DFT results

According to r2SCAN+U, Ni2BiSmO6 [R3] (remark: 4f levels left out) has a calculated minimum direct band gap of 1.31 eV and a calculated energy gap including spin-orbit interaction of 1.12 eV. At the HSE06 hybrid DFT level, Fe3Ta2Se8 [Pbam] shows a calculated minimum direct band gap of 0.80 eV. According to HSE06 hybrid DFT, CeNa2O3 [C2/m] has a calculated minimum direct band gap of 4.34 eV and a calculated energy gap including spin-orbit interaction of 4.26 eV. According to HSE06 hybrid DFT, MnSO4·5H2O [P-1] has a calculated minimum direct band gap of 5.19 eV. At the HSE06 hybrid DFT level, NdCoH6 [R-3m] (remark: 4f levels left out) shows a calculated minimum direct band gap of 3.49 eV. At the HSE06 hybrid DFT level, Pb2RbBr5 [I4/mcm] shows a calculated minimum direct band gap of 3.96 eV, a calculated energy gap including spin-orbit interaction of 3.22 eV and a calculated minimum direct band gap with spin-orbit coupling of 3.34 eV. Experiment gives Pb2RbBr5 (I4/mcm) an optical gap of 3.51 eV (tetragonal layered, powder, optical absorption spectroscopy) and an optical gap of 3.36 eV (tetragonal (NH4)Pb2Br5 type, powder, 300 K, diffuse reflectance UV-Vis). At the HSE06 hybrid DFT level, TlCsI4 [P2_1/c] shows a calculated minimum direct band gap of 1.98 eV, a calculated energy gap including spin-orbit interaction of 1.80 eV and a calculated minimum direct band gap with spin-orbit coupling of 1.88 eV. At the HSE06 hybrid DFT level, brianite (Na2CaMgP2O8) shows a calculated minimum direct band gap of 7.18 eV and a calculated energy gap including spin-orbit interaction of 7.18 eV. According to r2SCAN+U, FeSrTeO6 [C2] has a calculated minimum direct band gap of 0.59 eV and a calculated energy gap including spin-orbit interaction of 0.49 eV. At the HSE06 hybrid DFT level, Re2AgKO8 [C2/m] shows a calculated minimum direct band gap of 4.16 eV, a calculated energy gap including spin-orbit interaction of 4.08 eV and a calculated minimum direct band gap with spin-orbit coupling of 4.10 eV. At the r2SCAN+rVV10 level, C26H20N2 [C2] shows a calculated minimum direct band gap of 1.83 eV. At the HSE06 hybrid DFT level, AuBiSrTe3 [P2_1/m] shows a calculated minimum direct band gap of 1.17 eV, a calculated energy gap including spin-orbit interaction of 0.26 eV and a calculated minimum direct band gap with spin-orbit coupling of 0.36 eV.